Simulation summary

[HSE06 hybrid DFT] Cs2Au3P2H [R-3m]: calculated direct band gap = 2.28 eV
[r2SCAN meta-GGA] MnFeAlO4 [Imma]: maximum atomic magnetic moment μ_max = 3.86 Bohr magnetons, net magnetization = 0.00 T, energy of the lowest non-ferromagnetic order relative to the ferromagnetic state = -207 meV per magnetic atom
[GGA-PBE] Ni2ZnGa2Sb [P-3m1]: enthalpy of formation = -0.25 eV atom⁻¹
[G0W0 from HSE06] SrCrO2 [P4/mmm], start: HSE06: G₀W₀(HSE06) fundamental gap = 2.00 eV, spin-conserving Eg^dir (G0W0/HSE06) = 2.49 eV, CBM exchange splitting (G0W0, HSE06 starting point) = 0.00 eV, VBM spin splitting (G0W0, HSE06 starting point) = 0.00 eV
[r2SCAN+rVV10] NaOs2Si2 [I4/mmm]: crystal density = 9.39 g cm⁻³, energy relative to competing phases = 114 meV per atom, D(EF) = 0.58 per eV per atom
[r2SCAN meta-GGA] Zr2TcAl3 [P63/mmc]: average volume per atom = 17.4 Å3/atom
[r2SCAN meta-GGA] MnPdCuGe [I-4m2]: average volume per atom = 14.1 Å3/atom
[r2SCAN meta-GGA] MnNiCuGe [F-43m]: maximum atomic magnetic moment μ_max = 3.73 Bohr magnetons, net magnetization = 0.96 T, Fermi-level spin polarization magnitude = 4 %, energy of the lowest non-ferromagnetic order relative to the ferromagnetic state = 52.8 meV per magnetic atom
[PBE+U] MnVO4 [I41md]: magnetic moment per atom = 0.67 μB/atom
[GGA-PBE] Cd2Au2I5Br [F222]: average volume per atom = 136.3 Å3/atom
[r2SCAN meta-GGA] PmMg14SnBi9 [P-1]: crystal density = 5.34 g cm⁻³, energy relative to competing phases = 46 meV per atom
[GGA-PBE] CsCl-type ThBi: magnetic moment per atom = 0.00 μB/atom
[HSE06 hybrid DFT] palladium pyrophosphate (Pd2P2O7) [C2/m]: calculated energy band gap = 2.79 eV
[r2SCAN+U] Li5Fe3F12 [P1]: calculated energy band gap = 0.54 eV
[HSE06 hybrid DFT] KAuBr3 [C2/m]: calculated direct band gap = 1.30 eV
[HSE06 hybrid DFT] CaAl2O(BO3)2 [R-3c]: average volume per atom = 13.1 Å3/atom
[GGA-PBE] TbFeH3 [Pm-3m]: bulk modulus B0 = 120 GPa
[r2SCAN meta-GGA] PbCu(OH)4·H2O [P1]: average volume per atom = 11.7 Å3/atom
[GGA-PBE] NdInTe2 [Fd-3m], ISPIN = 1: enthalpy of formation = -0.98 eV atom⁻¹
[GGA-PBE] LuAl2B6 [Pmma]: average volume per atom = 9.4 Å3/atom
[Boltzmann equation in PET-MAD, on a structure that the potential relaxed and DFT didn't] Sr2SeCl2 [P-3m1], temperature: 300: wave-like tunneling fraction of κL at room temperature from the Boltzmann transport equation with a machine learning potential = 10 %, relative contribution of four-phonon processes to the scattering of heat-carrying modes at room temperature, from the Boltzmann transport equation with a machine-learned potential = 13 %, cutoff MFP giving half of the total lattice thermal conductivity at room temperature by the BTE with a machine-learned force field = 8.8 nm
[r2SCAN meta-GGA] Lu5IrPb2 [I4/mcm] (remark: the magnetic order is undecided): maximum atomic magnetic moment μ_max = 0.18 Bohr magnetons, net magnetization = 0.00 T, Fermi-level spin polarization magnitude = 0.0 %, energy of the lowest non-ferromagnetic order relative to the ferromagnetic state = -3 meV per magnetic atom
[GGA-PBE] Ta2NbNi3B3 [Amm2]: average volume per atom = 11.1 Å3/atom
[r2SCAN meta-GGA] Li3AlSiO5 [Pna21], ISPIN = 1: average volume per atom = 10.3 Å3/atom; vs experiment: Li3AlSiO5 (Pna21): volume 9.91 Å³/atom (296 K, diffraction)